Computed values

Calculations on trigonal MgCuZn2O4 (space group P3m1, #156) with PBEsol yield a density of states within about 0.2 eV of the Fermi energy of 0.410 states/eV per atom, a spin polarisation in the vicinity of the Fermi level of -43.49 % and a highest spin moment of any atom of 0.277 μB.
With rVV10, we obtain for bcc Li a density of states within about 0.2 eV of the Fermi energy of 0.479 states/eV per atom and a mean Fermi velocity ⟨vF⟩ of 8.339 10⁵ m/s.
Calculations on tetragonal Ti2CuAl (space group P4/mmm, #123) (-1% biaxial strain in the (001) plane) with r²SCAN yield a density of states within about 0.2 eV of the Fermi energy of 0.940 states/eV per atom.
Calculations on rhombohedral Cr2AlNbSe6 (space group R3, #146) (+1.5% biaxial strain in the (0001) plane, other dimensions held) with revPBE yield a density of states within about 0.2 eV of the Fermi energy of 0.292 states/eV per atom, a spin polarisation in the vicinity of the Fermi level of -74.94 % and a highest spin moment of any atom of 2.598 μB.
Calculations on fcc Pt with PBE yield a density of states within about 0.2 eV of the Fermi energy of 1.893 states/eV per atom, a mean Fermi velocity ⟨vF⟩ of 4.097 10⁵ m/s, a GH of 53.73 GPa, a VRH Young's modulus of 150.4 GPa, an elastic stiffness c11 of 308.8 GPa and an elastic stiffness c12 of 220.9 GPa. When Pt (Fm-3m) is measured, the shear modulus is 64 GPa (approximate, sample dependent), the Young's modulus is 165 GPa (fcc, 298 K, annealed), the C11 is 346.7 GPa (cubic, single crystal) and the C12 is 250.7 GPa (fcc, 298 K).
Calculations on rhombohedral Zr2CN (space group R-3m, #166) with MS2 yield a density of states within about 0.2 eV of the Fermi energy of 0.244 states/eV per atom and a mean Fermi velocity ⟨vF⟩ of 8.415 10⁵ m/s.
With PBEsol, we obtain for trigonal MoTaNbC3 (space group P3m1, #156) a density of states within about 0.2 eV of the Fermi energy of 0.461 states/eV per atom.
With PBEsol, we obtain for monoclinic PtNi3Ge4 (space group Pm, #6) a density of states within about 0.2 eV of the Fermi energy of 0.356 states/eV per atom.
With LAK, we obtain for rhombohedral PtIrCu2 (space group R3m, #160) a density of states within about 0.2 eV of the Fermi energy of 0.874 states/eV per atom and a mean Fermi velocity ⟨vF⟩ of 3.686 10⁵ m/s.
With PBEsol, we obtain for tetragonal Ti6GaAlC2 (space group P4/mmm, #123) (on the lattice of Sc6GaAlC2) a density of states within about 0.2 eV of the Fermi energy of 0.845 states/eV per atom.
With PBE+D3(BJ), we obtain for hexagonal NbWS4 (space group P-6m2, #187) (+0.5% biaxial strain in the (0001) plane) a density of states within about 0.2 eV of the Fermi energy of 0.428 states/eV per atom, a strain energy Es of 0.622 meV/atom and a direction-averaged in-plane stress σip (positive for tension) of 1.344 GPa.
With WC, we obtain for hexagonal WSi2 (space group P6/mmm, #191) a density of states within about 0.2 eV of the Fermi energy of 0.421 states/eV per atom and a mean Fermi velocity ⟨vF⟩ of 7.823 10⁵ m/s.
With LDA, we obtain for orthorhombic Sn2PbSi5 (space group Cmm2, #35) (on the lattice of Sn2GeSi5) a density of states within about 0.2 eV of the Fermi energy of 0.059 states/eV per atom.
With r²SCAN, we obtain for orthorhombic VW3 (space group Cmmm, #65) a density of states within about 0.2 eV of the Fermi energy of 0.461 states/eV per atom and a mean Fermi velocity ⟨vF⟩ of 6.089 10⁵ m/s.
With PBE, we obtain for rhombohedral Ni3Se2 (space group R32, #155) a density of states within about 0.2 eV of the Fermi energy of 0.410 states/eV per atom.
With PBE, we obtain for W (space group Im-3m) a density of states within about 0.2 eV of the Fermi energy of 0.449 states/eV per atom, a mean Fermi velocity ⟨vF⟩ of 7.851 10⁵ m/s, a GH of 148.8 GPa, a VRH Young's modulus of 383.9 GPa, an elastic stiffness c11 of 514.7 GPa and an elastic stiffness c12 of 199.6 GPa. Experiment gives it a shear modulus of 150 GPa, a Young's modulus of 410 GPa (bcc), a C11 of 523 GPa (cubic, single crystal, 298 K, adiabatic) and a C12 of 198 GPa (bcc).
With r2SCAN+SOC, we obtain for hexagonal HfZr (space group P-6m2, #187) (at 4.5 GPa) a density of states within about 0.2 eV of the Fermi energy of 0.739 states/eV per atom and a mean Fermi velocity ⟨vF⟩ of 3.560 10⁵ m/s.
With PBE+D3(BJ), we obtain for hexagonal RuSe2 (space group P6_3/mmc, #194) a density of states within about 0.2 eV of the Fermi energy of 0.976 states/eV per atom, a GH of 18.41 GPa, a VRH Young's modulus of 49.68 GPa, an E − E_pyrite of 368.8 meV/atom and a νH of 0.350.
Calculations on L10 NiFe (space group P4/mmm, #123) with PW91 yield a density of states within about 0.2 eV of the Fermi energy of 0.625 states/eV per atom, a mean Fermi velocity ⟨vF⟩ of 4.586 10⁵ m/s, a spin polarisation in the vicinity of the Fermi level of -49.01 % and a highest spin moment of any atom of 2.667 μB. In the lab, Fe0.5Ni0.5 (alloy, Fm-3m) shows an ordered moment of 2.54 μB (single crystal, for Fe, 300 K, disordered, neutron scattering).
With r2SCAN+rVV10, we obtain for trigonal SbNbCSn (space group P3m1, #156) (at 0.5 GPa) (remark: doubtful) a density of states within about 0.2 eV of the Fermi energy of 0.646 states/eV per atom.
With vdW-DF-cx, we obtain for rhombohedral ScSbSeTe2 (space group R3m, #160) (-2% biaxial strain in the (0001) plane) (remark: doubtful) a density of states within about 0.2 eV of the Fermi energy of 0.032 states/eV per atom.
Calculations on hexagonal NiPd (space group P6_3/mmc, #194) with PBE yield a density of states within about 0.2 eV of the Fermi energy of 1.841 states/eV per atom, a mean Fermi velocity ⟨vF⟩ of 2.173 10⁵ m/s, a spin polarisation in the vicinity of the Fermi level of -78.91 %, a highest spin moment of any atom of 0.817 μB, an isotropically averaged Drude plasma energy of 5.652 eV and an intraband plasma energy for polarisation parallel to the basal plane of 5.782 eV.
Calculations on tetragonal RbScRu2O6 (space group I-42m, #121) (on the lattice of KScRu2O6) with r²SCAN yield a density of states within about 0.2 eV of the Fermi energy of 0.523 states/eV per atom.
With LDA, we obtain for a sheet of MoReSe4 a density of states within about 0.2 eV of the Fermi energy of 0.416 states/eV per atom.
Calculations on hexagonal TiMoN2 (space group P-6m2, #187) (+2% biaxial strain in the (0001) plane) with revPBE yield a density of states within about 0.2 eV of the Fermi energy of 0.381 states/eV per atom and a mean Fermi velocity ⟨vF⟩ of 1.952 10⁵ m/s.
Calculations on orthorhombic Mo3Ir (space group Pmm2, #25) with LAK yield a density of states within about 0.2 eV of the Fermi energy of 0.951 states/eV per atom.
Calculations on monoclinic CoNiGeSi (space group P2_1/m, #11) (-1% biaxial strain in the (010) plane) with revPBE yield a density of states within about 0.2 eV of the Fermi energy of 0.406 states/eV per atom, a strain energy Es of 0.761 meV/atom and a direction-averaged in-plane stress σip (positive for tension) of -1.016 GPa.
With r²SCAN, we obtain for tetragonal LaRhGe3 (space group I4mm, #107) (+2% biaxial strain in the (001) plane, other dimensions held) a density of states within about 0.2 eV of the Fermi energy of 0.337 states/eV per atom, a strain energy Es of 11.21 meV/atom and a direction-averaged in-plane stress σip (positive for tension) of 4.459 GPa.
With AM05, we obtain for TiAl (space group R-3m) a density of states within about 0.2 eV of the Fermi energy of 1.079 states/eV per atom and a mean Fermi velocity ⟨vF⟩ of 2.876 10⁵ m/s.
With PBEsol, we obtain for Au4Li (space group R-3m) (-1.5% biaxial strain in the (0001) plane) a density of states within about 0.2 eV of the Fermi energy of 0.276 states/eV per atom.
Calculations on CrNiAs (space group P-62m) (-2.4% biaxial strain in the (0001) plane) with LAK yield a density of states within about 0.2 eV of the Fermi energy of 0.268 states/eV per atom, a spin polarisation in the vicinity of the Fermi level of 1.41 % and a highest spin moment of any atom of 3.367 μB. Experimentally, unstrained CrNiAs (P-62m) has an ordered moment of 1.25 μB (powder, for Cr, neutron diffraction).
Calculations on Zr2InC MAX phase (space group P63/mmc) (+1% biaxial strain in the (0001) plane) with rSCAN (remark: doubtful: the average over energy may be far from the value at the Fermi level itself, and can even change the other way) yield a density of states within about 0.2 eV of the Fermi energy of 0.270 states/eV per atom.